beta-indium(II) selenide, freestanding sheet, 2-layer-thick film by rVV10 -> calculated smallest valence-to-conduction band gap at the same k-point 0.839 eV [lab value: InSe (P63/mmc): band gap = 1.34 eV (as the energy of the lowest free exciton, at 17 K, by optical absorption, on a single crystal)]
WMo3Se2Te6, neutral Mo-site vacancy (V_{Mo}) (next to 2 Mo, 1 Se and 5 Te) in a sheet, 24-atom simulation cell by rVV10 -> thickness between the outermost atoms 10.75 Å, average nearest-neighbor outward relaxation at the defect site -0.010 Å, largest host-atom relaxation distance 0.437 Å
Y2Pt2BiSb [R3m], (11-20) surface, 4.7 Å film by GGA-PBE -> surface energy γ 0.99 J/m2
triiron aluminide (Fe3Al), (110) thin film, ~8 Å thick, outermost Fe replaced by Li by r²SCAN (remark: doubtful) -> E_vac − EF 3.40 eV
Zr3HfSe8 [Pmm2], freestanding sheet, thickness 1 layer by LDA (remark: doubtful) -> E_vac − E_CBM 5.17 eV
Hf2TiS6 [C2/m], freestanding sheet, thickness 1 layer by PBE+D3(BJ) -> cleavage energy 0.42 J/m2
In4AlP3As2 [R3m] by PBE0+D3(BJ) -> calculated widest gap in the density of states around EF 1.828 eV, calculated occupied-unoccupied gap 1.828 eV
HfZrS4 [Pc] by LDA -> mh* (harmonic average over directions) 0.354 m_e
Bi2Sb4Se3Te6 [C2/m] by PET-OMat-S+D3(BJ) (machine-learned potential) -> bulk modulus B 28 GPa
half-Heusler lithium zinc phosphide(1 1 0) slab, film thickness 14.2 Å by PBE0@PBE -> E_vac − E_CBM 2.47 eV
H2CoO2 [C2/m], neutral H-site vacancy (V_{H}), 30-atom simulation cell by LDA+U (remark: doubtful) -> calculated widest gap in the density of states around EF 1.103 eV
Ge2Si [P3m1], neutral Si interstitial, 36-atom cell by HSE -> calculated widest gap in the density of states around EF 0.523 eV, calculated occupied-unoccupied gap 0.098 eV
ZrTaSnS6 [Cm], freestanding sheet, thickness 1 layer by LDA -> calculated VBM–CBM gap 0.00 eV
gallium monoarsenide (GaAs) by PBE+D3(BJ) (remark: doubtful: it includes the strain energy of another functional's geometry) -> E_form -0.31 eV/atom [lab value: formation enthalpy = -17 kcal/mol (298 K)]
In3Ga4AlP8 [Pm] by HSE03 -> calculated widest gap in the density of states around EF 1.694 eV, calculated occupied-unoccupied gap 1.694 eV
InAlN2(1 0 0) slab [Pna21], film thickness 8.6 Å by LDA (remark: doubtful: it includes the strain energy of another functional's geometry) -> surface energy γ 1.97 J/m2
yttrium (Y), (0001) thin film, ~11 Å thick, outermost Y replaced by La by GGA-PBEsol -> average nearest-neighbor distance ⟨dNN⟩ 3.504 Å, thickness between the outermost atoms 8.475 Å, nearest-neighbor distance between a substituted site and the rest of the film 3.504 Å
MgCd3Te4 [R3m] by r2SCAN+rVV10 -> calculated widest gap in the density of states around EF 1.511 eV, calculated occupied-unoccupied gap 1.511 eV
Ge3Si4 [P1], neutral Ge on the Si site (Ge_{Si}) (site 4 of 8), in the silicon-rich limit, using a cell of 28 atoms by r²SCAN -> formation energy E_f -0.01 eV
CdHgI4 [P-4m2] by PBE+D3 -> GH 5.33 GPa, VRH Young's modulus 14.17 GPa, c11 31.57 GPa, c12 3.64 GPa
Fe2CoMn2 [I4mm], neutral Mn-site vacancy (V_{Mn}) (next to 8 Fe), 25-atom simulation cell by GGA-PBEsol -> average nearest-neighbor outward relaxation at the defect site -0.061 Å, largest host-atom relaxation distance 0.072 Å
CuSn4AuBi4(1 0 0) slab [C2], film thickness 9.9 Å by GGA-PBE -> E_vac − EF 3.81 eV
MgCdHgTe3 [Imm2] by HSE06@PBE -> calculated VBM–CBM gap 1.32 eV
CuAl3(0 1 0) slab [R-3m], film thickness 4.2 Å by GGA-PBEsol -> average nearest-neighbor distance ⟨dNN⟩ 2.622 Å, distance between the top and bottom atomic planes of the slab 2.866 Å, shortest interatomic distance 2.441 Å